* ordered AlP0.5Sb0.5 (P-4m2), sheared by +1.2% between the [110] and [001] axes: DFT (PBEsol) (remark: without LO-TO splitting) maximum zone-center phonon frequency (no LO-TO splitting) 383 cm⁻¹
* L21 TiCo2Sn: DFT (LDA) formation energy from the elements -0.44 eV atom⁻¹ [experiment: formation enthalpy -0.398 eV/atom (powder, 298 K, high-temperature direct synthesis calorimetry)]
* WAl5 (P6_322): TPSS mean density of states in a window of roughly ±0.4 eV centred on EF 0.172 states/eV per atom
* CdZn3S3Se (P3m1): GLLB-SC hole effective mass (harmonic mean over directions) 0.417 m0
* Cs2CuScCl6 (P-3m1), on the lattice of Cs2CuAlCl6: PBE0 theoretical electronic band gap 4.36 eV
* InGaB2N4 (Amm2): MACE-MPA-0 (machine-learned potential) (remark: without LO-TO splitting) maximum zone-center phonon frequency (no LO-TO splitting) 894 cm⁻¹
* KMgLaMoO6 (F-43m): DFT (r2SCAN) cell volume per atom 12.2 A^3/atom
* SnSi2CGe2 (P3m1): WC formation energy from the elements 0.37 eV atom⁻¹
* ordered Ga0.6Al0.4P (Cm), -3% axial strain along [100] at fixed cross-section: DFT (LDA) strain energy Es 10.38 meV/atom, applied uniaxial stress (σ > 0 for tension) -5.551 GPa
* SbAlNP (R3m): DFT (LDA) lowest ω_opt(Γ) (< 0 if imaginary) 114.4 cm⁻¹
* Zn6S3Te2Se (P31m): PET-OMAD-S (machine-learned potential) lowest ω_opt(Γ) (< 0 if imaginary) 51.14 cm⁻¹
* Sn3Si (P-4m2), -4.5% biaxial strain in the (100) plane: DFT (PBE) strain energy Es 37.23 meV/atom, average in-plane normal stress (+ tensile, − compressive) -4.178 GPa
* ordered Ga0.5Al0.5N (P3m1): DFT (PBEsol) ΔE relative to Cm 2.12 meV/atom
* clinoenstatite (MgSiO3) (P2_1/c), +2.4% uniaxial deformation along [100]: DFT (PBEsol) strain energy Es 3.424 meV/atom, applied uniaxial stress (σ > 0 for tension) 4.432 GPa
* SnGeSi2O8 (Pm), under an applied pressure of 2.5 GPa: GW (G₀W₀@PBE) theoretical electronic band gap 4.21 eV
* Pt3Cu (Pmmm), -2.4% uniaxial strain along [001]: DFT (PBE) cell volume per atom 14.7 A^3/atom
* InSb (P4/mmm), Cmmm starting structure: DFT (PBEsol) mean density of states in a window of roughly ±0.2 eV centred on EF 0.532 states/eV per atom, average band velocity magnitude at EF 9.956 10⁵ m/s, ΔE relative to P4/mmm 0.00 meV/atom
* GeO2 (Cc): vdW-DF-cx (remark: doubtful) hole effective mass (harmonic mean over directions) 3.810 m0
* SnSiO4 (P-3m1): MACE-MPA-0+D3(BJ) (machine-learned potential) arithmetic mean of the Voigt and Reuss shear moduli 11.49 GPa, Young's modulus (Voigt–Reuss–Hill average) 33.09 GPa, single-crystal elastic constant C11 116.3 GPa, single-crystal elastic constant C12 65.14 GPa, single-crystal elastic constant C13 72.25 GPa, single-crystal elastic constant C33 213.0 GPa
* tetragonal SrTiO3 (I4/mcm), -2% biaxial strain in the (001) plane: DFT (PBE) (remark: doubtful) hole effective mass (harmonic mean over directions) 1.721 m0
* La2YLuO6 (P3m1): SevenNet-0 (machine-learned potential) formation energy from the elements -3.49 eV atom⁻¹
* Gd2Pd9Ge3 (C2/c): PBE+U formation energy from the elements -0.72 eV atom⁻¹
* AgInO2 (P3m1): DFT (LDA) (remark: without LO-TO splitting) maximum zone-center phonon frequency (no LO-TO splitting) 534 cm⁻¹ [experiment: AgInO2 (3-layer polytype, R-3m): highest zone-centre phonon 614 cm⁻¹ (powder, Raman)]
* WSSe, freestanding sheet: DFT (r2SCAN) theoretical electronic band gap 1.79 eV